Calculated properties

WTeI(100) surface (F-43m)
functional: r2SCAN+rVV10
ionisation energy: 4.72 eV

BN(0001) surface (P63/mmc)
functional: r²SCAN
ionisation energy: 6.06 eV

ThTeS(11-20) surface (R3m)
functional: r2SCAN+rVV10
ionisation energy: 4.95 eV

Bi2Mo3Te3(20-1) surface (C2/m)
functional: r2SCAN+rVV10
ionisation energy: 4.44 eV

Na2(N3)Cl(10-14) surface (R-3m)
functional: r2SCAN+rVV10
ionisation energy: 5.86 eV

(NS2)(AsF6) (C2/m), (11-1) face
functional: r2SCAN+rVV10
ionisation energy: 8.30 eV

BeAlCrSe4(001) surface (Imma)
functional: r²SCAN
ionisation energy: 5.60 eV

Mg2AlSbN4(010) surface (Pmn21)
functional: r²SCAN
ionisation energy: 4.92 eV

Ba2Sc2O5(102) surface (P4/mmm)
functional: r²SCAN
ionisation energy: 4.60 eV

InAlF6 (R-3), (01-12) surface
functional: r²SCAN
ionisation energy: 9.56 eV

Ga2(CN2)3(01-12) surface (R-3c)
functional: r²SCAN
ionisation energy: 6.73 eV

Nowotny–Juza LiZnP(110) surface
functional: r²SCAN
ionisation energy: 4.18 eV

CrNbO4(11-1) surface (P2/c)
functional: r2SCAN+U
ionisation energy: 6.38 eV

Ce2CdN2Se2(104) surface (P42/nmc)
functional: r²SCAN
ionisation energy: 4.67 eV

ZnCN2(100) surface (Cmc21)
functional: r²SCAN
ionisation energy: 6.21 eV

ZnBeSe2(11-20) surface (R3m)
functional: r2SCAN+rVV10
ionisation energy: 5.99 eV

ZnGe2Se (R3m), (11-20) surface
functional: r2SCAN+rVV10
ionisation energy: 5.11 eV

paraelectric LiNbO3(01-18) surface (R-3c)
functional: r²SCAN
ionisation energy: 7.35 eV

rhombohedral BiI3(0001) surface
functional: r2SCAN+rVV10
ionisation energy: 6.67 eV
lab value: BiI3 (R-3): ionisation energy = 6.3 eV (film, ultraviolet photoelectron spectroscopy)

MgCdInAsSe2(11-20) surface (R3m)
functional: r²SCAN
ionisation energy: 5.54 eV

Cs3TaTe4(010) surface (Pnma)
functional: r2SCAN+rVV10
ionisation energy: 3.87 eV

CaMg2N2 (P-3m1), (0001) surface
functional: r²SCAN
ionisation energy: 3.23 eV

Au3BS3(0001) surface (P-3m1)
functional: r2SCAN+rVV10
ionisation energy: 5.61 eV

V2O5(001) surface (P4/nmm)
functional: r²SCAN
ionisation energy: 7.89 eV